Computed values

formula & symmetry & system & theory & result & expt. \\
\hline
YLaO₃ & P3m1 & ε_[112̄0] = +3%, uniaxial & GW (G0W0@PBE) & calculated band gap 5.48 eV & - \\
Ga₅P₂As₃ & I4̄m2 & ε_[100] = -0.5%, uniaxial & revTPSS & calculated minimum direct band gap 0.824 eV & unstrained GaAs0.6P0.4 (alloy, F-43m): band gap = 1.91 eV (300 K) \\
Ni₂Co₂Fe₃ & Cm & - & PBE & net spin moment 1.77 Bohr magnetons per atom & - \\
Bi2Te2S & R-3m & +3.6% biaxial strain in the (0001) plane & r²SCAN+rVV10 & atomic volume 32.9 A^3/atom & unstrained Bi2Te2S (R-3m): volume = 32.29 Å³/atom (diffraction) \\
Hg₂Cd₂Cl₃I₅ & Pmm2 & +3% equibiaxial strain in (001), other strain components zero & HSE06@PBE & calculated band gap 2.12 eV & - \\
tetragonal TiBaO₃ & - & ε_[001] = +1%, uniaxial & MACE-MPA-0 (machine-learned potential) & atomic volume 13.5 A^3/atom & unstrained TiBaO3 (P4mm): volume = 12.86 Å³/atom (diffraction) \\
VCr2O6 & P42/mnm & - & PBEsol & ΔHf -2.17 eV per atom & - \\
Co₃Mn & Pm3̄m & - & PET-OMat-S (machine-learned potential) & bulk modulus B0 111 GPa & - \\
HfZrCN & R3m & +2% biaxial strain in the (0001) plane & PET-OMAD-S (machine-learned potential) & strain energy 13.13 meV per atom; average in-plane normal stress (+ tensile, − compressive) 8.587 GPa & - \\
ZnAgMgSi & F4̄3m & - & PBE & density of electronic states g(E) within roughly 0.2 eV on either side of the Fermi level 0.450 states/eV per atom; average vF 9.460 10⁵ m/s & - \\
Sn₄S₅Se₃ & P3m1 & +1% equibiaxial strain in (0001) & PBE+D3(BJ) & out-of-plane strain ε⊥ for the (0001) orientation -0.866 % & - \\
AlInO₃ & Cm & -2% equibiaxial strain in (001) & PBEsol & lattice parameter a 11.82 Å; b-axis lattice constant 3.078 Å; length of lattice vector c 5.973 Å; density 5.830 g/cm^3; average nearest-neighbor distance 1.896 Å; minimum first-shell distance around O 1.775 Å & - \\